First-principles data

## Ga3AlSb3N (Pmm2)
HSE06 results
cell volume per atom: 23.0 Å³/atom

## CaCu2AgZn2 (P-3m1)
AM05 results
cell volume per atom: 16.9 Å³/atom

## Li2CdSiTe4 (I-42m)
PET-OMAD-S+D3(BJ) (machine-learned potential) results
cell volume per atom: 28.2 Å³/atom

## zirconium ditelluride (R-3m), +1% isotropic strain within the (0001) plane
BEEF-vdW results
average DOS within approximately ±0.2 eV of the Fermi level: 0.279 states/eV per atom
average band velocity magnitude at E_F: 3.958 10⁵ m/s
energy relative to the unstrained structure: 0.946 meV atom⁻¹
mean biaxial stress (tension positive): 0.603 GPa

## TiMoS3Se (P3m1)
optPBE-vdW results
average DOS within approximately ±0.2 eV of the Fermi level: 0.396 states/eV per atom

## InGa2AlAs4 (P3m1)
GFN1-xTB (tight binding) results
lowest q = 0 optical phonon frequency ν_opt (minus sign if imaginary): 11.00 1/cm

## W2Mo2S7Se (P3m1), +1.5% isotropic strain within the (0001) plane
r2SCAN+D3(BJ) results
lattice constant a: 3.231 Å
c: 24.80 Å
density: 6.393 g/cm^3
average nearest-neighbor distance: 2.424 Å
distance from molybdenum to the closest atom in its first coordination shell: 2.407 Å
longest Mo bond length in the first coordination shell: 2.518 Å

## HfTi5Mo2Ga4 (C2/m), +2.4% biaxial strain in the (001) plane, other dimensions held
PBEsol results
computed E_g: 0.00 eV

## magnesium sulfide (P63mc)
PBEsol results
remark: without LO-TO splitting
highest phonon wavenumber at q = 0 (without LO–TO splitting): 410 1/cm
experimental value: MgS (Fm-3m): highest zone-centre phonon 240 cm⁻¹ (infrared spectroscopy)

## TiNbRu3Ga (Amm2), +3% uniaxial strain along [001], other dimensions held
HSE06 results
average DOS within approximately ±0.2 eV of the Fermi level: 0.102 states/eV per atom
energy relative to the unstrained structure: 15.76 meV atom⁻¹
uniaxial stress σ (positive in tension): 11.31 GPa

## TaRh (P4/nmm)
PET-OMAD-S (machine-learned potential) results
Hill-averaged shear modulus G_H: 44.63 GPa
polycrystalline Young's modulus (Hill): 125.3 GPa
c11: 258.8 GPa
c12: 254.1 GPa
c13: 167.2 GPa
c33: 276.9 GPa

## VCrO2 (R-3m)
PBEsol results
remark: not the ground state; without LO-TO splitting
highest phonon wavenumber at q = 0 (without LO–TO splitting): 638 1/cm